With optB88-vdW, we obtain for Ba1 Hg1 Se2 (space group Pmc2<sub>1</sub>) a mean atomic volume of 32 Å³ per atom. When Ba1 Hg1 Se2 (Pmc21) is measured, the volume is 30.76 Å³/atom (153 K, diffraction).

With DFT (PBEsol), we obtain for PbCl2-type SnCl<sub>2</sub> a mean atomic volume of 26 Å³ per atom. When SnCl2 (Pnma) is measured, the volume is 26.49 Å³/atom (diffraction).